DFT results

trigonal ordered ZnS0.5Se0.5 [P3m1, no. 156] (-1.5% biaxial strain parallel to (0001)) was studied in PBE, where its ε(0) equals 9.6.

CuAu-I ordered In0.5Ga0.5As [P-4m2, no. 115] (pressurized to 1.5 GPa) was studied in PBEsol, where its theoretical band gap equals 0.00 eV. Experimentally, In0.5Ga0.5As (alloy, F-43m) has a band gap of 0.72 eV (polycrystal, 300 K, direct, n = 5e16 to 2.5e18 cm-3, photoconductivity).

Within PBEsol, rhombohedral ordered In0.4Ga0.6Sb [R3m, no. 160] is found to have a ΔE_f of -0.09 eV per atom.

Within PBE, hexagonal ordered Si0.5Sn0.5 [P63/mmc, no. 194] is found to have a ΔE_f of 0.40 eV per atom.

Within revPBE+D3(BJ), cubic Mg2AgCd [Fm-3m, no. 225] (pressurized to 4 GPa) is found to have a density of electronic states g(E) within roughly 0.2 eV on either side of the Fermi level of 0.247 states/eV per atom and a mean Fermi velocity ⟨v_F⟩ of 13.17 10⁵ m/s.

In2GaSb3 [P3m1] (+3% biaxial strain in the (0001) plane, other dimensions held) was studied in PBEsol, where its half-trace of the in-plane stress tensor (compression negative) equals 2.774 GPa.

Within GFN1-xTB (tight binding), SiGe5 [I-4m2] is found to have a lowest optical phonon frequency at Γ (imaginary shown as negative) of 60.66 cm^-1.

Within r2SCAN, monoclinic ordered Mg0.25Zn0.75O [Cc, no. 9] is found to have a theoretical band gap of 1.84 eV. In the lab, Mg0.25Zn0.75O (alloy, P63mc) shows a band gap of 3.83 eV (film, optical absorption).

AgSn [P-6m2] (on the lattice of AgAl) was studied in MACE-MPA-0 (machine-learned potential) (remark: without LO-TO splitting), where its highest-frequency Γ mode without LO–TO splitting equals 251 cm^-1.

orthorhombic ordered Hf0.25Zr0.75Se2 [Cmmm, no. 65] was studied in PBEsol (remark: doubtful), where its density of electronic states g(E) within roughly 0.4 eV on either side of the Fermi level equals 0.431 states/eV per atom.

cubic RbAlO2 [Fd-3m, no. 227] (+1.6% biaxial strain parallel to (001)) was studied in PBEsol, where its E(ε) − E(0) equals 2.036 meV per atom and its half-trace of the in-plane stress tensor (compression negative) equals 1.327 GPa.

TaSnPt2Te8 [P2/m] was studied in r2SCAN (remark: doubtful: it relaxed to a cell whose proportions differ from the given one's by over 8%), where its atomic volume equals 29.5 Å³ per atom.

orthorhombic Hg2ZnTe3 [Imm2, no. 44] ((010) in-plane biaxial strain of +1.5%, no out-of-plane cell relaxation) was studied in LDA (remark: without LO-TO splitting), where its highest-frequency Γ mode without LO–TO splitting equals 173 cm^-1.

orthorhombic Fe2PtNi [Pmmm, no. 47] was studied in PBEsol, where its density of electronic states g(E) within roughly 0.2 eV on either side of the Fermi level equals 0.631 states/eV per atom, its mean Fermi velocity ⟨v_F⟩ equals 4.088 10⁵ m/s, its spin polarization near the Fermi level equals -41.42 % and its maximum site-projected spin moment equals 2.688 μB.

trigonal MgGe2TiTe5 [P3m1, no. 156] was studied in rev-vdW-DF2, where its density of electronic states g(E) within roughly 0.2 eV on either side of the Fermi level equals 0.411 states/eV per atom, its spin polarization near the Fermi level equals 31.83 % and its maximum site-projected spin moment equals 0.245 μB.

Within PET-OMAD-S (machine-learned potential), orthorhombic Ru5CuAl6 [Cmmm, no. 65] (under uniaxial strain of -2.4% in the [001] direction) is found to have an atomic volume of 13.0 Å³ per atom.